First-principles data

Crystal & Space group & Case & Method & Result & experimental value \\
\hline
ordered PbHf₀.₅Ti₀.₅O₃ & No. 87 & uniaxially strained by +3% along [100] & DFT (PBE) & volume 13.5 Å³/atom & - \\
YGaN2 & P3m1 & - & SCAN & volume 14.8 Å³/atom & - \\
LiCl & No. 186 & uniaxially strained by -0.8% along [0001] & DFT (PBEsol) & computed minimum vertical band gap 5.728 eV & unstrained LiCl (Fm-3m): band gap 9.4 eV \\
Ca₄InBi & No. 99 & - & PET-MAD-S 1.6 (machine-learned potential) & lowest optical phonon frequency at Γ (imaginary shown as negative) 59.94 cm-1 & - \\